Computed values

We ran PBEsol on gallium replacing indium (Ga$_\text{In}$) in orthorhombic Mg$_8$Ag$_2$In intermetallic (Imm2, No. 44) (substituted fraction x = 1/4) and found that its density of states within about 0.4 eV of the Fermi level is 0.328 states/eV per atom. We ran PBEsol on copper replacing cobalt (Cu$_\text{Co}$) (site 3 of 3) in tetragonal Co$_5$Pd intermetallic (P4/mmm, No. 123) (5% Cu-doped) and found that its density of states within about 0.4 eV of the Fermi level is 1.036 states/eV per atom, its spin polarisation near the Fermi level is -66.68 %, its net spin moment of the cell is 33.71 μB and its largest spin moment on one atom is 1.829 μB. We ran HSE06 on sulfur replacing selenium (S$_\text{Se}$) (site 3 of 3) in monoclinic GaIn$_6$Se$_3$Te$_4$ (Cm, No. 8) (substituted fraction x = 1/9) and found that its density of states within about 0.4 eV of the Fermi level is 0.303 states/eV per atom. When orthorhombic platinum monosilicide is calculated with LDA, the density of states within about 0.4 eV of the Fermi level is 0.254 states/eV per atom. When a neutral silicon-on-germanium antisite (Si$_\text{Ge}$) (site 4 of 7) in monoclinic C$_3$Ge$_7$Si$_2$ (Cm, No. 8) (supercell of 36 atoms) is calculated with PBEsol, the density of states within about 0.4 eV of the Fermi level is 0.095 states/eV per atom. We ran TM on lithium replacing nickel (Li$_\text{Ni}$) in Cu3Au-type MnNi$_3$ (substituted fraction x = 1/24) and found that its density of states within about 0.4 eV of the Fermi level is 0.909 states/eV per atom, its spin polarisation near the Fermi level is 0.23 %, its net spin moment of the cell is 40.26 μB and its largest spin moment on one atom is 3.394 μB. We ran PBEsol on silicon replacing germanium (Si$_\text{Ge}$) (site 1 of 3) in orthorhombic lanthanum nickel aluminum germanide (La$_2$Ni$_3$AlGe$_4$) (C222, No. 21) (substituted fraction x = 1/12) and found that its density of states within about 0.4 eV of the Fermi level is 0.422 states/eV per atom. When a neutral Ir-on-W antisite (site 2 of 2) in WIrRh2 (Amm2) (32-atom cell) is calculated with TM, the density of states within about 0.4 eV of the Fermi level is 0.822 states/eV per atom. When tin replacing titanium (Sn$_\text{Ti}$) in tetragonal copper titanium telluride (CuTi$_2$Te$_4$) (I4$_1$/amd, No. 141) (substituted fraction x = 1/8) is calculated with HSE06 (remark: doubtful: the cells may be in different spin or electronic states, so their differences needn't come from the stated change), the density of states within about 0.4 eV of the Fermi level is 0.236 states/eV per atom, the spin polarisation near the Fermi level is 25.27 %, the net spin moment of the cell is 4.591 μB and the largest spin moment on one atom is 0.955 μB. We ran HSE06 on a neutral platinum-on-hafnium antisite (Pt$_\text{Hf}$) in trigonal hafnium platinum aluminum germanide (Hf$_3$PtAl$_3$Ge$_2$) (P31m, No. 157) (supercell of 27 atoms) and found that its density of states within about 0.4 eV of the Fermi level is 0.393 states/eV per atom. When zinc replacing gold (Zn$_\text{Au}$) in orthorhombic Pt$_3$Au intermetallic (Cmmm, No. 65) (substituted fraction x = 1/8) is calculated with r2SCAN, the density of states within about 0.4 eV of the Fermi level is 1.020 states/eV per atom. When Au substituting for Pt in Ca2PtSi (R3m) (1 in 7) is calculated with HSEsol, the density of states within about 0.4 eV of the Fermi level is 0.497 states/eV per atom. We ran PBEsol on a neutral vacancy on the zirconium sublattice (V$_\text{Zr}$) (3-fold site) in trigonal hafnium zirconium nitride (Hf$_2$Zr$_3$N$_4$) (P$\bar{3}$m1, No. 164) (supercell of 36 atoms) and found that its density of states within about 0.4 eV of the Fermi level is 0.455 states/eV per atom. When Sb substituting for P (8-fold site) in La2Cu2P3 (P-1) (1 in 12) is calculated with HSE06, the density of states within about 0.4 eV of the Fermi level is 0.051 states/eV per atom. When orthorhombic CO$_2$Ti$_6$ (Pnnm, No. 58) is calculated with SOGGA, the density of states within about 0.4 eV of the Fermi level is 0.759 states/eV per atom. We ran r2SCAN on a neutral aluminum-on-arsenic antisite (Al$_\text{As}$) (next to 6 In) in rhombohedral indium aluminum arsenide (In$_3$AlAs$_4$) (R$\bar{3}$m, No. 166) (supercell of 32 atoms) and found that its density of states within about 0.4 eV of the Fermi level is 0.388 states/eV per atom. We ran r2SCAN on lithium replacing palladium (Li$_\text{Pd}$) (5-fold site) in tetragonal calcium rhodium palladium germanide (Ca$_2$RhPd$_3$Ge$_4$) (P$\bar{4}$m2, No. 115) (8.33% Li-doped) and found that its density of states within about 0.4 eV of the Fermi level is 0.423 states/eV per atom. We ran r2SCAN on a neutral vacancy on the sulfur sublattice (V$_\text{S}$) (site 2 of 6) in trigonal niobium tin platinum sulfide (NbSnPtS$_6$) (P3m1, No. 156) (supercell of 36 atoms) and found that its density of states within about 0.4 eV of the Fermi level is 0.226 states/eV per atom. When Fe6CoPtNi4 (Cm) is calculated with PBEsol, the density of states within about 0.4 eV of the Fermi level is 0.993 states/eV per atom, the spin polarisation near the Fermi level is -21.20 % and the largest spin moment on one atom is 2.645 μB. We ran BLYP on Sc4CSe3 (I4/mmm) and found that its density of states within about 0.4 eV of the Fermi level is 0.447 states/eV per atom. When germanium replacing aluminum (Ge$_\text{Al}$) in tetragonal Zn$_3$Al intermetallic (I4/mmm, No. 139) (substituted fraction x = 1/8) is calculated with AM05, the density of states within about 0.4 eV of the Fermi level is 0.317 states/eV per atom. When yttrium replacing scandium (Y$_\text{Sc}$) (15-fold site) in hexagonal scandium silicide (Sc$_5$Si$_3$) (P6$_3$/mcm, No. 193) (substituted fraction x = 1/30) is calculated with optB88-vdW, the density of states within about 0.4 eV of the Fermi level is 0.689 states/eV per atom. We ran MS-B86bl on strontium replacing yttrium (Sr$_\text{Y}$) in trigonal yttrium hafnium phosphide (Y$_2$HfP$_3$) (P$\bar{3}$m1, No. 164) (substituted fraction x = 1/8) and found that its density of states within about 0.4 eV of the Fermi level is 0.212 states/eV per atom. When mercury replacing aluminum (Hg$_\text{Al}$) in hexagonal aluminum carbide (Al$_2$C) (P6$_3$/mmc, No. 194) (substituted fraction x = 1/36) is calculated with r2SCAN, the density of states within about 0.4 eV of the Fermi level is 0.083 states/eV per atom. We ran r2SCAN on neutral interstitial hydrogen (H$_\text{i}$) in tetragonal scandium telluride (Sc$_2$Te) (I4/mmm, No. 139) (supercell of 30 atoms) and found that its density of states within about 0.4 eV of the Fermi level is 0.827 states/eV per atom. When neutral interstitial oxygen (O$_\text{i}$) in triclinic copper iodide (CuI$_3$) (P$\bar{1}$, No. 2) (supercell of 32 atoms) is calculated with LDA, the density of states within about 0.4 eV of the Fermi level is 0.598 states/eV per atom. When Gd2Co7-type La$_2$Ni$_7$ is calculated with r²SCAN+rVV10, the density of states within about 0.4 eV of the Fermi level is 0.802 states/eV per atom, the spin polarisation near the Fermi level is -32.12 % and the largest spin moment on one atom is 0.453 μB. Experiment gives La2Ni7 (hexagonal Ce2Ni7 type, P63/mmc) an ordered moment of 0.08 μB (powder, for Ni, magnetization curves). When a neutral C vacancy (site 6 of 7) in Sn2Si6C7Ge (R3m) (48-atom cell) is calculated with r²SCAN+SOC, the density of states within about 0.4 eV of the Fermi level is 0.113 states/eV per atom. We ran HSE06 on lead replacing vanadium (Pb$_\text{V}$) in A15 CoV$_3$ (substituted fraction x = 1/24) and found that its density of states within about 0.4 eV of the Fermi level is 0.543 states/eV per atom. When a neutral Sn vacancy (8-fold site) in La2Pt4AuSn3 (P-4m2) (30-atom cell) is calculated with HISS, the density of states within about 0.4 eV of the Fermi level is 0.435 states/eV per atom. We ran r2SCAN on monoclinic C$_2$NSi$_3$W$_6$ (P2, No. 3) and found that its density of states within about 0.4 eV of the Fermi level is 0.442 states/eV per atom, its shear modulus (Hill average) is 102.2 GPa, its Young's modulus (Hill average) is 271.6 GPa, its energy of mixing from W2SiN and W2SiC in the Pmm2 structure is -11.92 meV/atom, its Poisson's ratio (Hill average) is 0.330 and its longitudinal speed of sound in a polycrystal is 5.551 km/s. We ran PBEsol on selenium replacing tellurium (Se$_\text{Te}$) in monoclinic indium antimony telluride (In$_3$SbTe$_2$) (C2/m, No. 12) (substituted fraction x = 1/10) and found that its density of states within about 0.4 eV of the Fermi level is 0.309 states/eV per atom.